DFT results

Compound; Space group; Case; Theory; Result; measured
In2Te5; Cmc21; -; r²SCAN+rVV10; "a-axis lattice constant 4.324 Å; b-axis length 16.66 Å; cell length c 13.68 Å; density 5.846 g/cm3; mean nearest-neighbor separation 2.818 Å"; -
LiLuS2; R-3m; -; HSE; "a-axis lattice constant 3.826 Å; cell length c 18.41 Å; density 5.250 g/cm3; mean nearest-neighbor separation 2.685 Å; minimum distance from Lu to its nearest neighbors 2.680 Å; d_max from Lu to its first coordination shell 2.680 Å"; a = 3.813, c = 18.41 Å
Mn4FeRu3Ni4Ga4; P-43m; -0.75% uniaxial strain along [111]; r²SCAN; "a-axis lattice constant 5.838 Å; density 9.116 g/cm3; mean nearest-neighbor separation 2.494 Å; minimum distance from Ni to its nearest neighbors 2.490 Å; d_max from Ni to its first coordination shell 2.920 Å; average transverse strain 0.169 %"; -
AgMoZr2; P4/mmm; -; r²SCAN; "a-axis lattice constant 3.400 Å; cell length c 6.732 Å; density 8.241 g/cm3; mean nearest-neighbor separation 2.898 Å"; -
Co4Ga3Zn; R-3m; -; r²SCAN; "a-axis lattice constant 4.015 Å; cell length c 19.68 Å; density 9.251 g/cm3; mean nearest-neighbor separation 2.441 Å"; -
NZr6; P-31m; -0.5% strain applied along the [11-20] axis; r²SCAN; "a-axis lattice constant 5.684 Å; cell length c 5.188 Å; density 6.443 g/cm3; mean nearest-neighbor separation 2.256 Å; minimum distance from Zr to its nearest neighbors 2.252 Å; d_max from Zr to its first coordination shell 2.259 Å"; -
Ba5Hf4O13; I4/mmm; -2% strain applied along the [001] axis; r²SCAN; "a-axis lattice constant 4.180 Å; cell length c 37.66 Å; density 8.118 g/cm3; mean nearest-neighbor separation 2.228 Å; minimum distance from Hf to its nearest neighbors 2.044 Å; d_max from Hf to its first coordination shell 2.090 Å"; -
PtS4Sn; P2/m; -; r²SCAN+rVV10; "a-axis lattice constant 5.587 Å; b-axis length 3.611 Å; cell length c 6.223 Å; density 5.848 g/cm3; mean nearest-neighbor separation 2.424 Å; lattice angle β of the conventional cell 90.84 degrees"; -
Al5Ga2P7; R3m; +1% strain applied along the [11-20] axis; HSE; "a-axis lattice constant 3.865 Å; cell length c 66.14 Å; density 2.841 g/cm3; mean nearest-neighbor separation 2.366 Å; minimum distance from P to its nearest neighbors 2.365 Å; d_max from P to its first coordination shell 2.375 Å"; -
Cr2Pd3Pt5; Pm; non-spin-polarized; r²SCAN; "a-axis lattice constant 6.117 Å; b-axis length 3.826 Å; cell length c 6.138 Å; density 16.17 g/cm3; mean nearest-neighbor separation 2.675 Å"; -
C8H8O2S2; P-1; -; HSE06+D3; "a-axis lattice constant 4.004 Å; b-axis length 5.650 Å; cell length c 9.524 Å; density 1.569 g/cm3; mean nearest-neighbor separation 1.204 Å"; a = 4.032, b = 5.717, c = 9.626 Å (single crystal, 293 K, single-crystal X-ray diffraction, on the paper's own axes)
C6N6O3; P21; +2.25% isotropic strain within the (001) plane; r²SCAN+D3(BJ); "a-axis lattice constant 6.060 Å; b-axis length 7.678 Å; cell length c 8.879 Å; density 1.717 g/cm3; mean nearest-neighbor separation 1.257 Å; minimum distance from O to its nearest neighbors 1.191 Å"; C6N6O3 (P21): a = 6.093, b = 7.504, c = 9.297 Å (293 K, on the paper's own axes)
CsSb2TlZn2; P-3m1; -; GGA-PBEsol; "a-axis lattice constant 4.523 Å; cell length c 10.63 Å; density 6.272 g/cm3; mean nearest-neighbor separation 2.970 Å"; -
C2As2F12N2Te4; P21/c; -; HSE06+D3; "a-axis lattice constant 6.772 Å; b-axis length 10.48 Å; cell length c 13.12 Å; density 3.695 g/cm3; mean nearest-neighbor separation 1.800 Å; lattice angle β of the conventional cell 114.8 degrees"; -
Al2Se3S2; Cm; -1% uniaxial strain along [010]; HSE; "a-axis lattice constant 10.47 Å; b-axis length 6.162 Å; cell length c 7.375 Å; density 3.471 g/cm3; mean nearest-neighbor separation 2.325 Å; minimum distance from Se to its nearest neighbors 2.440 Å"; -
InLuS3; Cmc21; -; r²SCAN+D3(BJ); "a-axis lattice constant 3.967 Å; b-axis length 19.40 Å; cell length c 6.448 Å; density 5.166 g/cm3; mean nearest-neighbor separation 2.493 Å"; -